DFT results

Crystal, Symmetry, Case, measured, Theory, Calculated band gap [eV]
kesterite Cu2ZnGeSe4, -, -, "band gap 1.38 eV (powder, diffuse reflectance)", DFT (PBEsol), 0.0
Ti3W2Zn, No. 123, "(110) slab, 4.5-Å-thick slab", -, HSEsol, 0.0
LiMnF4, No. 14, "(001) slab, 13.1-Å-thick slab", -, r2SCAN+rVV10, 1.8
Pt3Zn2, -, "thin film exposing the (0001) face, parent-cubic {111} orientation, with a thickness of about 11 Å", -, WC, 0.0
Mg2Pd3Sn2, No. 160, "(11-20) slab, 4.5-Å-thick slab", -, HSE06 hybrid DFT, 0.0
KCl3, No. 2, "(001) slab, 7.6-Å-thick slab", -, HSEsol, 4.1
SiS2, P21/c, -, -, r2SCAN+D3(BJ), 3.4
FePt2, No. 141, "(001) slab, 5.7-Å-thick slab", -, HSE06 hybrid DFT, 0.0